GW (G0W0@r²SCAN) run on Al4CO4 (space group Cmc21), +2.25% shear strain between [010] and [100] finished: calculated band gap = 6.07 eV
OFR2 run on Pd5Cu2Sb (space group I4/mmm) finished: calculated band gap = 0.00 eV
vdW-DF-cx run on Ni2Mo2Si3Ge (space group P4mm) finished: calculated band gap = 0.00 eV
PBEsol run on A15 Nb3Si (space group Pm-3n), biaxially strained by +1.2% in the (111) plane finished: calculated band gap = 0.00 eV; vs measured: unstrained Nb3Si (A15, Pm-3n): band gap 0 eV (a metal, no gap)
HISS run on Sr5Ag intermetallic (space group P4/mmm), biaxially strained by -2% in the (100) plane finished: calculated band gap = 0.00 eV
evGW0@PBEsol run on monoclinic Ba2BiTaO6, uniaxial [001] strain of +1.5% finished: calculated band gap = 3.51 eV; vs measured: Ba2BiTaO6 (R-3): band gap 3.2 eV (film, 40 nm, optical absorption)
vdW-DF3-opt1 run on Sc3MoN4 (space group P2/c) finished: calculated band gap = 0.00 eV
LDA run on hexagonal Ti3Sn, uniaxial [0001] strain of +1.5% finished: calculated band gap = 0.00 eV